Simulation summary

2H-molybdenum ditelluride (P63/mmc, #194), biaxially strained by +1.5% in the (0001) plane by rev-vdW-DF2 => electron effective mass 0.53 m_e
boron phosphide, 2D slab by RPBE (remark: without LO-TO splitting) => highest optical phonon frequency at Γ 944 cm-1
NiCo3Si8 (C2/m, #12), biaxially strained by +0.5% in the (001) plane by DFT (PBE) => volume per atom 12.9 Å³ per atom
indium bismuthide (P4/nmm, #129), +1.2% uniaxial deformation along [001] by DFT (PBE) => volume per atom 31.5 Å³ per atom [lab value: unstrained InBi (P4/nmm): volume 29.88 Å³/atom (diffraction)]
AlGa4AsPSb3 (Cm, #8) by PET-MAD-S 1.6+D3(BJ) (machine-learned potential) => elastic Debye temperature θD 298.5 K
alpha-scandium by DFT (PBE) => ab-plane ρ × λ 14.11 10⁻¹⁶ Ω m², ρλ product along [001] 5.252 10⁻¹⁶ Ω m²
rock salt thallium(I) bromide (Fm-3m, #225) by DFT (PBEsol) => G_VRH 7.38 GPa, VRH Young's modulus 19.82 GPa, elastic modulus C11 49.01 GPa, elastic modulus C12 7.26 GPa, elastic modulus C44 3.02 GPa [lab value: TlBr (Pm-3m): shear modulus 8.7 GPa, Young's modulus 24 GPa]
Al4TeSe2S (P3m1, #156) by PBE+D3(BJ) => electron effective mass 0.69 m_e
h-boron nitride (P63/mmc, #194), under biaxial strain of +2.4% in the (0001) plane, other dimensions fixed by optB88-vdW => computed bandgap 3.39 eV [lab value: unstrained BN (hexagonal, P63/mmc): band gap 6.4 eV (approximate)]
HfRh3 (Pm-3m), at 15 GPa by rSCAN => volume per atom 14.1 Å³ per atom [lab value: HfRh3 (Pm-3m) at ambient pressure: volume 14.96 Å³/atom (diffraction)]
Fe3Sn (P63/mmc) by MACE-MPA-0 (machine-learned potential) => volume per atom 14.2 Å³ per atom [lab value: volume 13.98 Å³/atom (diffraction)]
trirutile Cr2TeO6, biaxially strained by +0.75% in the (001) plane by DFT (PBE) (remark: not the ground state) => out-of-plane strain ε⊥ for the (001) orientation -0.435 %
PdCoFe2 (Cmmm, #65) by MACE-MPA-0 (machine-learned potential) => bulk modulus K 153 GPa
sodium zinc fluoride (Cmcm, #63), 16 GPa by DFT (PBE) => volume per atom 10.2 Å³ per atom [lab value: NaZnF3 (Pnma) at ambient pressure: volume 11.72 Å³/atom (293 K, diffraction)]
CuPt-ordered In2PAs by DFT (PBEsol) => density 5.198 g/cm3, mean nearest-neighbour (NN) spacing 2.571 Å, lattice constant a 4.231 Å, unit cell dimension c 20.75 Å, average distance from the As site to its 4 nearest neighbors 2.617 Å
nickel monosilicide (Fm-3m, #225) by DFT (PBE) => density 5.409 g/cm3, mean nearest-neighbour (NN) spacing 2.371 Å, lattice constant a 4.741 Å, shortest interatomic distance involving Ni 2.371 Å [lab value: NiSi (B31 (MnP type), Pnma): density 5.86 g/cm³]